{"compound": "double perovskite CdSr2TeO6", "method": "DFT-r2SCAN", "average volume per atom [A^3/atom]": 13.7}
{"compound": "YRhSn", "space_group": "P-62m", "method": "DFT-r2SCAN", "average volume per atom [A^3/atom]": 20.9}
{"compound": "orthorhombic Bi3Li4", "space_group": "Immm, #71", "method": "DFT (LDA)", "average volume per atom [A^3/atom]": 21.3}
{"compound": "BaNb2O6", "space_group": "Pbcn", "method": "DFT-r2SCAN", "average volume per atom [A^3/atom]": 14.7, "experiment": "BaNb2O6 (P21/c): volume = 13.86 Å³/atom (diffraction)"}